DFT results

Task: estimate the PET-OMat-S (machine-learned potential) result for BaSSb2Ti2 (space group P4/mmm, tetragonal) (-0.8% uniaxial strain along [001]).
Answer: V/N 25 Å^3/atom

Q: What does DFT-PBE give for InLi3 (space group Fm-3m, cubic) (+3% uniaxial strain along [110])?
A: The V/N is 19 Å^3/atom.

Q: What does PET-OMAD-S (machine-learned potential) give for β-silicon nitride (space group P63/m, hexagonal) (+1.6% biaxial strain in the (11-20) plane)?
A: The V/N is 11 Å^3/atom.
When unstrained Si3N4 (P63/m) is measured, the volume is 10.39 Å³/atom (200 K, diffraction).

Q: What does DFT-PBE give for Zn2SSe (space group P3m1) (-1.5% uniaxial strain along [0001])?
A: The V/N is 22 Å^3/atom.

Task: estimate the PET-OMat-S (machine-learned potential) result for ScNbO4 (space group P-4m2) (at 20 GPa).
Answer: V/N 10 Å^3/atom

Task: estimate the PET-OMat-S (machine-learned potential) result for CdO6Si2Zn (space group R3, rhombohedral).
Answer: V/N 11 Å^3/atom

Task: estimate the DFT-PBEsol result for Al2GaInO6 (space group Cm, monoclinic) (+4.5% biaxial strain in the (010) plane).
Answer: V/N 12 Å^3/atom

Task: estimate the SevenNet-0 (machine-learned potential) result for As2In3N (space group P3m1, trigonal).
Answer: V/N 25 Å^3/atom

Task: estimate the DFT-PBE result for Ba4PtO6 (space group R-3c).
Answer: V/N 18 Å^3/atom
In experiments on Ba4PtO6 (R-3c), the volume is 17.26 Å³/atom (diffraction).

Task: estimate the vdW-DF2 result for lithium bromide (space group F-43m, cubic).
Answer: V/N 27 Å^3/atom
As measured, LiBr (Fm-3m) has a volume of 20.81 Å³/atom (diffraction).

Task: estimate the DFT-PBEsol result for indium(III) antimonide (space group P-6m2, hexagonal).
Answer: V/N 26 Å^3/atom
Experimentally, InSb (F-43m) has a volume of 33.98 Å³/atom (diffraction).

Task: estimate the PBE+D3(BJ) result for calcium chloride (space group R-3m, rhombohedral).
Answer: V/N 27 Å^3/atom
Measurements on CaCl2 (Pnnm) find a volume of 28.09 Å³/atom (diffraction).

Q: What does DFT-PBEsol give for TiNiAl2 (space group Pmn21)?
A: The V/N is 14 Å^3/atom.

Q: What does PET-OMAD-S (machine-learned potential) give for barium titanium oxide (space group Amm2, orthorhombic) (-1% biaxial strain in the (100) plane)?
A: The V/N is 13 Å^3/atom.
When unstrained BaTiO3 (Amm2) is measured, the volume is 12.85 Å³/atom (diffraction).

Q: What does DFT-PBEsol give for rocksalt hafnium monocarbide (space group Fm-3m, cubic)?
A: The V/N is 12 Å^3/atom.

Q: What does PBE+U give for Cs3F9Mn2Ni (space group R-3m, rhombohedral)?
A: The V/N is 18 Å^3/atom.

Q: What does PET-OMat-S (machine-learned potential) give for CrB-type vanadium monoboride?
A: The V/N is 9 Å^3/atom.
In experiments on VB (Cmcm), the volume is 9.43 Å³/atom (diffraction).

Q: What does DFT (LDA) give for cubic zinc(II) sulfide?
A: The V/N is 19 Å^3/atom.
Experimentally, it has a volume of 19.84 Å³/atom (diffraction).

Task: estimate the AM05 result for pyrite-type NiS2 (space group Pa-3).
Answer: V/N 14 Å^3/atom
In experiments on NiS2 (Pa-3), the volume is 15.33 Å³/atom (diffraction).

Task: estimate the DFT (LDA) result for NbTaTe8 (space group P422, tetragonal).
Answer: V/N 29 Å^3/atom

Task: estimate the PET-OMAD-S+D3(BJ) (machine-learned potential) result for O4SiTe (space group Cmmm, orthorhombic) (at 20 GPa).
Answer: V/N 10 Å^3/atom

Task: estimate the DFT-PBEsol result for C5Nb2WZr2 (space group R-3m, rhombohedral).
Answer: V/N 12 Å^3/atom

Q: What does PET-MAD-S 1.6 (machine-learned potential) give for cubic spinel germanium(IV) nitride (+1.5% biaxial strain in the (001) plane)?
A: The V/N is 10 Å^3/atom.

Q: What does DFT-PBEsol give for cinnabar mercuric telluride?
A: The V/N is 30 Å^3/atom.
When HgTe (F-43m) is measured, the volume is 33.50 Å³/atom (diffraction).

Q: What does DFT-PBE give for YScSb4 (space group Amm2) (-1.2% biaxial strain in the (100) plane)?
A: The V/N is 26 Å^3/atom.

Q: What does DFT-PBEsol give for Al7N8Y (space group P4/mmm, tetragonal)?
A: The V/N is 9 Å^3/atom.

Task: estimate the PET-OMAD-S (machine-learned potential) result for CNNb2 (space group C2/m, monoclinic).
Answer: V/N 11 Å^3/atom

Q: What does PET-OMat-S (machine-learned potential) give for Rh2Th (space group P63/mmc, hexagonal) (at 4.5 GPa)?
A: The V/N is 19 Å^3/atom.
Measurements on Rh2Th (P63/mmc) at ambient pressure find a volume of 18.09 Å³/atom (diffraction).

Q: What does PET-OMat-S (machine-learned potential) give for Cu2TlS2 (space group I4/mmm)?
A: The V/N is 20 Å^3/atom.
In experiments on Cu2TlS2 (I4/mmm), the volume is 19.09 Å³/atom (diffraction).

Q: What does rigid-ion Morse (force field) give for GeO4Ti (space group P-3m1, trigonal) (+0.75% uniaxial strain along [11-20])?
A: The V/N is 22 Å^3/atom.

Q: What does DFT-PBEsol give for Al3NiPt (space group P3m1, trigonal)?
A: The V/N is 15 Å^3/atom.

Q: What does PET-OMAD-S+D3(BJ) (machine-learned potential) give for Ba2BiO6Ta (space group R-3, rhombohedral) (+0.8% biaxial strain in the (10-10) plane) (remark: doubtful: the cells may differ in a second way, such as a distortion that only some of them made, so their differences needn't come from the stated change)?
A: The V/N is 15 Å^3/atom.